Simulation summary

[DFT-r2SCAN] CsLuCdTe3 [Cmcm]: V/N = 37.6 A^3/atom [lab value: volume 36.40 Å³/atom (293 K, diffraction)]
[DFT-r2SCAN] Cu4ZnHgSn2Se6Te2 [Cm], +3% uniaxial strain along [010]: V/N = 25.5 A^3/atom
[DFT-r2SCAN] L10 PtCo [#123], -1.5% biaxial strain in the (001) plane: V/N = 13.1 A^3/atom [lab value: unstrained PtCo (P4/mmm): volume 13.34 Å³/atom (diffraction)]
[LAK] PbNa2SiSe4 [#121]: V/N = 31.2 A^3/atom
[rVV10] C3H3N7O3 [P-1]: V/N = 10.7 A^3/atom [lab value: volume 10.86 Å³/atom (150 K, diffraction)]
[DFT-PBEsol] intermetallic Ti2ZrCo3 [#123]: V/N = 13.5 A^3/atom
[PET-OMAD-S (machine-learned potential)] TiSb3P [#6], +2% uniaxial strain along [010]: V/N = 23.4 A^3/atom
[DFT-HSE06] KZn4As3 (potassium zinc arsenide) [#123]: V/N = 22.3 A^3/atom
[AM05] LiLuO2 (lithium lutetium oxide) [#141], +1.5% biaxial strain in the (110) plane: V/N = 12.1 A^3/atom
[DFT-PBEsol] intermetallic Mg2Hf2Sc [#139]: V/N = 21.6 A^3/atom
[AM05] Ti3Ru [Fm-3m]: V/N = 14.9 A^3/atom
[CHGNet 0.3.0 (machine-learned potential)] intermetallic MnPb4 [#69], +1% biaxial strain in the (001) plane (remark: not the ground state): V/N = 31.3 A^3/atom
[HSE12] intermetallic Hf3Zr3VBi2 [#189]: V/N = 22.2 A^3/atom
[DFT-PBEsol] In2SnS (indium tin sulfide) [#43]: V/N = 30.5 A^3/atom
[PET-OMAD-S (machine-learned potential)] Ge3Sn2S3Te2 [#8]: V/N = 24.1 A^3/atom
[rev-vdW-DF2] RuCu2O5 (ruthenium copper oxide) [#107]: V/N = 16.7 A^3/atom
[DFT-PBEsol] Hf6CO2 [#162]: V/N = 15.2 A^3/atom
[SevenNet-0 (machine-learned potential)] intermetallic Ag9Cu [#83]: V/N = 17.5 A^3/atom
[rVV10] C10H10O4S2 [#2]: V/N = 9.8 A^3/atom [lab value: volume 10.29 Å³/atom (296 K, diffraction)]
[DFT-PBEsol] Zr2IrPd3Si4 [P-4m2]: V/N = 15.6 A^3/atom
[PET-OMat-S (machine-learned potential)] SnPd2Lu2Li2Si [#160]: V/N = 17.3 A^3/atom
[DFT-PBEsol] VMoB3 (vanadium molybdenum boride) [#38], Amm2 order with 56% unlike pairs: V/N = 8.7 A^3/atom
[DFT-r2SCAN] Sn2MnReO6 (tin manganese rhenium oxide) [#225] (remark: doubtful): V/N = 12.7 A^3/atom
[SevenNet-l3i5 (machine-learned potential)] Ga3P2As [#71]: V/N = 17.8 A^3/atom
[rSCAN] scheelite-type KTcO4 [I41/a], -0.8% biaxial strain in the (001) plane: V/N = 16.4 A^3/atom [lab value: unstrained KTcO4 (I41/a): volume 16.99 Å³/atom (diffraction)]
[SevenNet-0 (machine-learned potential)] GdNdO2 (gadolinium neodymium oxide) [#166]: V/N = 15.7 A^3/atom
[DFT-PBEsol] CsK2RhO2 (cesium potassium rhodium oxide) [#139]: V/N = 23.0 A^3/atom
[PET-MAD-S 1.6 (machine-learned potential)] intermetallic Zr3Ta3Ir2 [#25]: V/N = 18.2 A^3/atom
[r²SCAN+rVV10] WCl6 [R-3], at 3 GPa: V/N = 21.9 A^3/atom [lab value: WCl6 (R-3) at ambient pressure: volume 25.50 Å³/atom (diffraction)]
[PET-MAD-S 1.6 (machine-learned potential)] AuGe4 (gold germanide) [#68], +2.4% biaxial strain in the (010) plane: V/N = 19.4 A^3/atom
[r²SCAN+rVV10] V2MoSe6 (vanadium molybdenum selenide) [#187]: V/N = 21.3 A^3/atom
[DFT-r2SCAN] Pb3MgS4 (lead magnesium sulfide) [#123], +2% biaxial strain in the (001) plane: V/N = 25.7 A^3/atom